First-principles data

DFT (PBEsol) gives LaAg<sub>5</sub> (F-43m, no. 216) a logarithmically averaged phonon energy ħω_log of 8.8 meV and a λ⟨ω²⟩ of 29 meV².
DFT (r2SCAN) gives Ca2Pd3Ge (R-3m) a r2SCAN square-wire resistivity ρ (w = 8 nm, T = 300 K) of 22.2 micro-ohm cm.
DFT (PBEsol) predicts that Ta<sub>2</sub>WOs (Fm-3m, no. 225) has a 300 K resistivity of 8-nm-wide square nanowires calculated with spin-orbit interaction of 39.1 micro-ohm cm.
r2SCAN+D4 gives Hg<sub>3</sub>PtSe<sub>2</sub>F<sub>6</sub> (P-3m1, no. 164) a cell volume per atom of 19.6 A^3/atom.
r2SCAN+rVV10 gives Li<sub>2</sub>HgPb (P4/mmm, no. 123) a cell volume per atom of 19.6 A^3/atom.
r2SCAN, from the optical spectrum predicts that Sr<sub>2</sub>In (P6<sub>3</sub>/mmc, no. 194) has a conduction-electron plasma energy of 2.14 eV.
time-dependent LDA gives Os<sub>2</sub>Be (I4/mmm, no. 139) a TDDFT principal electron energy-loss peak position of 29.5 eV.
hybrid DFT (HSE06) predicts that ellisite (Tl<sub>3</sub>AsS<sub>3</sub>) has a calculated smallest valence-to-conduction band separation at the same k-point of 1.75 eV.
r2SCAN+rVV10 gives CaSnO3 (R-3) a cell volume per atom of 13.2 A^3/atom. Experiment gives CaSnO3 (R-3) a volume of 13.29 Å³/atom (diffraction).
r2SCAN with independent particles and HSE06's gap predicts that B<sub>3</sub>AsSe<sub>6</sub> (P31m, no. 157) has an independent-particle electronic dielectric constant of 7.47, a spread in the absorption edge across light polarizations of 0.71 eV, a photovoltaic efficiency limit for an absorber thickness of 500 nm of 18.5 % and an absorption coefficient at 589 nm of 1.66 per μm.
hybrid DFT (HSE06) gives Mg<sub>2</sub>Ga<sub>3</sub>AlN<sub>4</sub> (P3m1, no. 156) a cell volume per atom of 11.5 A^3/atom.
r2SCAN+rVV10 gives YbAuSb (P6<sub>3</sub>mc, no. 186) a crystal density of 11.55 g/cm3, an energy relative to competing phases of 10 meV/atom, a cohesive energy of 3.86 eV per atom and a total density of states (TDOS) at E<sub>F</sub> of 0.15 per eV per atom.